Calculated properties

HfVN₂ in No. 123 / DFT-LDA (remark: not the ground state) / mean density of states in a window of roughly ±0.2 eV centred on EF 0.795 states/eV per atom / ⟨vF⟩ 4.145 10⁵ m/s / spin polarization near the Fermi level 14.45 % / max. atomic spin moment ms 0.297 μB
Fe₃Cu₃Sb₂ in No. 115 / DFT (PBEsol) / average volume per atom 13.6 Å3/atom
Pt2CuAl in P4/mmm, +3% uniaxial strain along [110], other dimensions held / WC / mean density of states in a window of roughly ±0.2 eV centred on EF 0.183 states/eV per atom / ⟨vF⟩ 6.103 10⁵ m/s
SrAl₂ZrO₆ in No. 123, at 6 gigapascals / r2SCAN meta-GGA / volumetric change -2.603 %
Ta₂O₅ in No. 59, biaxial ε∥ = -0.5%, (001) plane / CHGNet 0.3.0 (machine-learned potential) / strain energy per atom 1.071 meV/atom / mean in-plane stress σ∥ (positive = tensile) -2.349 GPa
LaFe2 in Fd-3m, spins ferromagnetic / DFT (PBEsol) / magnetic moment 1.17 μB/atom
GaAl₂P₂As in No. 156 / DFT (PBEsol) / lattice parameter along the a axis 3.910 Å / length of lattice vector c 9.586 Å / crystal density 3.409 g/cm^3 / avg. NN distance rNN 2.377 Å
antifluorite K₂O in No. 225, uniaxial strain ε = -1.6% along [111] / DFT (PBEsol) / average volume per atom 21.2 Å3/atom; vs experiment: unstrained K2O (Fm-3m): volume = 22.22 Å³/atom (diffraction)
InGaAl₂O₆ in No. 146 / MACE-MPA-0+D3(BJ) (machine-learned potential) / C44 97.18 GPa / νH 0.279 / longitudinal sound velocity vl (polycrystalline) 7.744 km/s / polycrystalline transverse sound velocity 4.285 km/s / elastic Debye temperature θD 664.5 K
marcasite-type RuAs2 in Pnnm / DFT (PBEsol) / B0 170 GPa
B2 RuTa in No. 221 / DFT (PBE) / average volume per atom 16.0 Å3/atom; vs experiment: volume = 16.19 Å³/atom (diffraction)
MoW3S8 in Imm2, -1.2% uniaxial strain along [001] / PET-OMAD-S+D3(BJ) (machine-learned potential) / average volume per atom 16.4 Å3/atom